Computed values

1. elemental cadmium [I4/mmm]: LDA calculated Eg 0.00 eV; vs measured: Cd (P63/mmc): band gap = 0 eV (a metal, no gap)
2. wurtzite-derived magnesium germanium nitride, (100) surface plane, 5.5 Å film: HSE03 calculated Eg 2.44 eV; vs measured: MgGeN2 (Pna21): band gap = 4.28 eV (film, optical transmittance)
3. Mo4S3Se2Te3 [Cm]: HSEsol calculated Eg 1.02 eV
4. CdCoIrSi [P4mm]: r²SCAN calculated Eg 0.00 eV
5. Al2As3Ga [P3m1]: HSE06@PBE calculated Eg 1.86 eV
6. Hf3S2Se2Te2 [C2]: r2SCAN+rVV10 calculated Eg 0.54 eV
7. ReRu [R-3m], (11-20) surface, 6.8 Å film: LDA (VWN) calculated Eg 0.00 eV
8. platinum ditelluride, film, in (10-10) orientation,, about 14 Å thick: GGA-PBE calculated Eg 0.00 eV
9. Br2KTl [P-3m1], (11-20) surface plane, 9.0 Å film: HSE06@PBE calculated Eg 4.06 eV
10. GaAlO3 [R-3]: HSE06@PBE calculated Eg 5.47 eV; vs measured: GaAlO3 (alloy, R-3c): band gap = 6.45 eV (film, XPS energy-loss onset)
11. HfSnS2Se2 [P2/m]: LDA (VWN) calculated Eg 0.00 eV
12. CdSe2Te2Zn3 [Cmm2]: HSE06@PBE calculated Eg 1.44 eV
13. AlGaSb2 [R3m], (11-20) surface plane, 8.8 Å film: GGA-PBE calculated Eg 0.74 eV
14. germanium, (111) surface plane, 6.7 Å film, hydrogen-capped: GGA-PBE calculated Eg 0.56 eV
15. Hg2SeTe [P3m1]: HSEsol calculated Eg 0.00 eV
16. CoCl2 [P-3m1], sheet, 1 layer: rev-vdW-DF2 (remark: doubtful: the gap is so narrow that the bands may be crossed or inverted) calculated Eg 0.12 eV; vs measured: CoCl2 (R-3m): band gap = 3.9 eV (film, 1 layer, scanning tunnelling spectroscopy at low temperature)